Computed values

Experimentally, SrSnO3 (Pnma) has a volume of 13.13 Å³/atom (diffraction). According to rigid-ion Morse (force field), tetragonal SrSnO3 (I4/mcm) has a volume of 13.4 Å³ per atom.

At the HSE06 level, Sc8AlInN10 (P2/m) (remark: doubtful: the step to a band edge, which was taken from another method's bands, may not hold here) shows a theoretical smallest direct gap of 1.405 eV.

According to PBE, CSi5 (P3m1, no. 156) (remark: doubtful) has a density of states within about 0.2 eV of the Fermi level of 0.098 states/eV per atom.

According to HSE06@PBE, spinel CdLu2Se4 (+1% equibiaxial strain in (110)) has a theoretical band gap of 1.42 eV.

In experiments on LuS (Fm-3m), a = 5.323 Å (cubic). According to PBEsol, rock-salt LuS (Fm-3m) has a lattice constant a of 5.307 Å, a density of 9.198 g/cm³, a mean distance to the nearest neighbour of 2.654 Å, a shortest distance from S to its first shell of neighbours of 2.654 Å and a longest distance from S to its first shell of neighbours of 2.654 Å.

According to PBE, TiMoS5 (Pmn21) (at 2 GPa) has a density of states within about 0.4 eV of the Fermi level of 0.588 states/eV per atom.

According to PBE, LaYAl2O6 (I-42m) (-3% biaxial strain in the (001) plane, other dimensions held) has an energy relative to the unstrained cell of 28.52 meV/atom and a mean in-plane stress, positive in tension of -14.96 GPa.

At the r2SCAN level, Al4As4BiIn2P (P3m1, no. 156) (at 4.5 gigapascals) shows a theoretical band gap of 0.00 eV.

According to SevenNet-0 (machine-learned potential), BrHg2I (I4mm, no. 107) (+1% equibiaxial strain in (110)) has a volume of 38.8 Å³ per atom.

According to GFN1-xTB (tight binding), AlAs3GaIn (Cm, no. 8) (+1% uniaxial deformation along [001]) has an energy relative to the unstrained cell of 0.308 meV/atom and a uniaxial stress, positive in tension of 0.419 GPa.

According to PBEsol, tungsten carbide (P6_3mc, no. 186) (remark: doubtful) has a mean Fermi velocity of 3.443 10⁵ m/s.

In the lab, InSb (F-43m) shows a bulk modulus of 48.1 GPa (single crystal, 0 K, ultrasonic pulses). According to vdW-DF-C09, wurtzite InSb (P63mc) (started as Cmc21) has a bulk modulus of 42 GPa.

According to PBE+U, Co2GdGe (Pnma, no. 62) has a volume of 16.2 Å³ per atom.

According to r2SCAN+SOC, CdPb2SeTe2 (P-3m1, no. 164) has an energy of formation of -0.46 eV per atom.

According to PET-MAD-S 1.6 (machine-learned potential), spinel cobalt(II,III) oxide (-1.5% uniaxial deformation along [001]) has an energy relative to the unstrained cell of 0.439 meV/atom and a uniaxial stress, positive in tension of -1.055 GPa.

At the rVV10 level, IrOsS4 (P2/m, no. 10) (at 1.5 gigapascals) shows a volume of 17.9 Å³ per atom.

According to PBEsol, AgBi2BrS3 (P2_1/m, no. 11) (+1.2% uniaxial deformation along [100]) has a volume of 23.4 Å³ per atom.

At the LDA level, Li2O6SbTa (R3, no. 146) (-1% equibiaxial strain in (0001)) shows a lattice constant a of 5.032 Å, a lattice constant c of 13.71 Å, a density of 6.838 g/cm³, a mean distance to the nearest neighbour of 1.936 Å, a shortest distance from Sb to its first shell of neighbours of 1.952 Å and a longest distance from Sb to its first shell of neighbours of 1.997 Å.

At the PBE level, CdPbAs2 (P-4m2) (at 8 GPa) shows a change in volume of -12.83 %.

At the PBE level, AuNiV (Imm2, no. 44) shows a volume of 13.9 Å³ per atom.

At the PBEsol level, a two-dimensional structure of GeHgTe2 (under an in-plane biaxial strain of +2.4%) (remark: doubtful: the gap is so narrow that the bands may be crossed or inverted) shows a theoretical smallest direct gap of 0.378 eV.

At the PBE+D4 level, CuZnO2 (R-3m) (at 12 GPa) shows a net moment of 0.25 μB per atom.

At the optB88-vdW level, As2Ga5P2Sb (I-4m2, no. 119) ((001) in-plane biaxial strain of +3.6%, no out-of-plane cell relaxation) shows a theoretical band gap of 0.00 eV.

At the PBEsol level, AlGaN2 (R3m, no. 160) shows a lattice constant a of 3.138 Å, a lattice constant c of 15.37 Å, a density of 4.741 g/cm³ and a mean distance to the nearest neighbour of 1.905 Å.